DFT results

Al<sub>2</sub>Ba<sub>2</sub>S<sub>5</sub>(010) in C2/c, no. 15, terminated by S over 2 S, from the bulk band edges | r2SCAN+rVV10 | electron affinity χ: 2.33 eV
tetrabasic lead sulfate (Pb<sub>5</sub>O<sub>8</sub>S), Pb-site Tl, crystallographic site 4e, x/a = 0.38, y/b = 0.06, z/c = 0.62 | r2SCAN with HSE06 band edges | PL band width W(300 K) for electron capture by the 0 state: 0.58 eV
Ge<sub>7</sub>Si<sub>9</sub> in Pm, no. 6, interstitial H atom | r2SCAN with HSE06 band edges | ZPL position for hole capture by a center of charge 0: 0.70 eV | relaxation energy E<sub>rel</sub> (hole capture, initial charge 0): 0.05 eV | peak emission energy E<sub>em</sub> for hole capture at charge 0 (if radiative): 0.66 eV | spectral width of the emission at T = 300 K (h⁺ capture, initial q = 0): 0.12 eV
rhombohedral TiBaO<sub>3</sub>(11-20), terminated by a half layer of O over BaTiO, from the bulk band edges | hybrid DFT (HSE06) | ionization potential: 6.94 eV
Sc<sub>5</sub>SbTe<sub>5</sub> in C2/m, no. 12 | r2SCAN+rVV10 | E<sub>form</sub>: -1.37 eV/atom
Sr2Zn2O2SeS in P3m1, O vacancy, site 1c at 2/3 1/3 0.94 | DD-RSH-CAM (remark: further charges may be stable) | (2+/1+) level relative to the valence band maximum: 1.83 eV | (2+/1+) level's depth below the conduction band minimum: 2.16 eV | (1+/0) level relative to the valence band maximum: 2.30 eV | (1+/0) level's depth below the conduction band minimum: 1.69 eV
α-TeO<sub>2</sub>(101) in P4<sub>1</sub>2<sub>1</sub>2, no. 92, terminated by Te over O, from the bulk band edges | hybrid DFT (HSE06) | electron affinity χ: 2.82 eV
CaGeO<sub>3</sub> wollastonite, Ge-site Sb, 2i site at (0.23, 0.11, 0.32) | r2SCAN with HSE06 band edges | spectral width of the emission at T = 300 K (h⁺ capture, initial q = 0): 0.79 eV
Ru<sub>2</sub>Ba<sub>5</sub>O<sub>10</sub> in P6<sub>3</sub>/mmc, no. 194 | DFT (r2SCAN) | E<sub>form</sub>: -2.35 eV/atom
Ga<sub>3</sub>InN<sub>4</sub> in Cm, no. 8 | DFT (r2SCAN) | calculated band gap: 1.39 eV; vs observed: Ga3InN4 (alloy, P63mc): band gap 2.55 eV (film, 105 nm, 295 K, optical transmission)
Al<sub>7</sub>Ag<sub>2</sub>LaCa<sub>2</sub>(0001) in R-3m, no. 166, terminated by Al over Ca and, on the other side, terminated by Ca over 3 Al | DFT (r2SCAN) | avg. surface energy γ<sub>s</sub>: 1.07 J/m² | average of the principal surface stresses (mean of both faces, tension positive): 1.3 N/m
MgCaBaSbAs(100) in Cmc2<sub>1</sub>, no. 36, terminated by MgCaBaSbAs over MgCaBaSbAs | r2SCAN+rVV10 | shift of the outer Ca atoms toward the vacuum, relative to the slab midplane: -0.29 Å | shift of the outer Sb atoms toward the vacuum, relative to the slab midplane: 0.32 Å | shift of the outer Ba atoms toward the vacuum, relative to the slab midplane: -0.04 Å | shift of the outer Mg atoms toward the vacuum, relative to the slab midplane: -0.07 Å | shift of the outer As atoms toward the vacuum, relative to the slab midplane: -0.35 Å